Computed values

GGA-PBE predicts that CsCl-type PdLu (Pm-3m) has a magnetic moment of 0.00 μB per atom.
r²SCAN gives Cd3Ni2Tb2 (Cmmm) an E_f of -0.36 eV atom⁻¹.
HSE06+D3 predicts that ScZnAsO (R-3m) has an average volume per atom of 15.0 A^3/atom.
r²SCAN predicts that ilmenite-type MgGeO3 (R-3) has a computed band-gap energy of 4.86 eV. When MgGeO3 (Pbca) is measured, the optical gap is 5.68 eV (polycrystal, 295 K, diffuse reflectance).
VASP (PBEsol with hybrid band edges) predicts that 1700 °C-grown diamond (C) B-doped to 10^20.1 cm⁻³ has a log₁₀(p/cm⁻³) of 18.43, a log10 of the solid solubility limit in atoms/cm³ of 19.76 and a supersaturation of the dopant of 0.239 eV.
Our DFT code (r²SCAN) gives BAs, doped with 10^19.6 cm⁻³ Be, grown at 850 °C with anion share 0.5 and 10^−1 bar of hydrogen, annealed at 700 °C a log₁₀(p/cm⁻³) of 19.60, a thermal ionisation energy of the acceptor of 0.0464 eV, a log10 of the solid solubility limit in atoms/cm³ of 19.41 and a supersaturation of the dopant of 0.0882 eV.
HSE06+D3 predicts that AlGaS3 (R-3m) has a computed band-gap energy of 2.68 eV.
GGA-PBEsol predicts that α-PbO2-type MgH2 has a density of 1.48 g/cc. Measurements on MgH2 (P42/mnm) find a density of 1.38 g/cm³.
r²SCAN+rVV10 predicts that Nb3Cl7 (I4/m) has a magnetic moment of 0.00 μB per atom.
PBE-D3(BJ) gives ATS-AlPO4 (310 K, 6 bar) a framework energy above the quartz analogue of 10.2 kJ/mol per T.
r²SCAN+rVV10 predicts that Ag2BeCl4 (Fd-3m) has a magnetic moment of 0.00 μB per atom.
VASP (PBEsol with hybrid band edges) predicts that SnS:Na ([Na] = 10^20 cm⁻³, growth temperature 700 °C, anion share 1) has a log₁₀(p/cm⁻³) of 20.08, a log10 of the solid solubility limit in atoms/cm³ of 20.55 and a supersaturation of the dopant of -0.258 eV.
BEEF-vdW gives CsNaBe2P2 (P-3m1) an average volume per atom of 20.8 A^3/atom.
r²SCAN+D4 gives CdCl2 (P42/nmc) a magnetic moment of 0.00 μB per atom.
VASP (PBEsol) gives Cu2O:Na ([Na] = 10^18 cm⁻³, growth temperature 1010 °C, anion share 0.5) a thermal ionisation energy of the acceptor of 0.145 eV.
r²SCAN predicts that Pt4AuSi (I4/mcm) has a density of 18.17 g/cc, a cohesion energy of 5.37 eV atom⁻¹ and a D(EF) of 0.423 per eV per atom.